Q: What does MACE-MPA-0 (machine-learned potential) give for Hf$_3$CuZn$_2$ (space group P4/mmm, no. 123)?
A: The C$_{44}$ is 79.28 GPa, the ν (Hill average) is 0.315, the longitudinal wave speed c$_L$ in a polycrystal is 3.892 km/s, the speed of sound (shear waves, polycrystal) is 2.025 km/s and the Θ$_D$ (elastic) is 259.6 K.

Task: estimate the r²SCAN+rVV10 result for GeTe2 (space group P-3m1) (remark: doubtful).
Answer: mean Fermi velocity ⟨v$_F$⟩ 10.17 10⁵ m/s

Task: estimate the SevenNet-l3i5 (machine-learned potential) result for Zr$_2$Nb$_5$ (space group R$\bar{3}$m, no. 166) (remark: doubtful: it relaxed to a cell whose proportions differ from the given one's by over 8%).
Answer: Hill-averaged shear modulus G$_H$ 26.74 GPa, E$_{Hill}$ 75.21 GPa, C$_{11}$ 152.6 GPa, C$_{12}$ 114.5 GPa, C$_{13}$ 117.0 GPa and C$_{33}$ 227.2 GPa

Task: estimate the vdW-DF2 result for Li4HgN2 (space group R-3m).
Answer: mean atomic volume 11.7 Å³/atom

Task: estimate the r²SCAN+D3(BJ) result for phosphorus(III) chloride (space group P6$_3$, no. 173) (at 1 GPa).
Answer: mean atomic volume 26.6 Å³/atom

Task: estimate the HSE06 result for Sr4As2BrI (space group R-3m).
Answer: mean atomic volume 34.9 Å³/atom

Q: What does MACE-MPA-0 (machine-learned potential) give for yttrium hypocarbide (space group Cmcm, no. 63)?
A: The mean atomic volume is 23.3 Å³/atom.
As measured, Y2C (R-3m) has a volume of 22.71 Å³/atom (diffraction).

Task: estimate the LDA result for TiIrSi2 (space group Pmc21).
Answer: mean atomic volume 13.7 Å³/atom

Q: What does HSE06 give for CuIn2 (space group Fm-3m)?
A: The lowest q = 0 optical phonon frequency ν$_{opt}$ (minus sign if imaginary) is 116.2 cm^-1.

Task: estimate the MACE-MPA-0 (machine-learned potential) result for CdY$_2$Ag (space group P4/mmm, no. 123) (+1.2% biaxial strain in the (001) plane).
Answer: lowest q = 0 optical phonon frequency ν$_{opt}$ (minus sign if imaginary) 76.54 cm^-1

Q: What does rVV10 give for TaSnSSe$_3$ (space group P3m1, no. 156)?
A: The mean atomic volume is 24.3 Å³/atom.

Task: estimate the r²SCAN result for Ga$_3$PSb$_2$ (space group I$\bar{4}$m2, no. 119) (at 0.5 GPa).
Answer: ΔV/V -0.797 %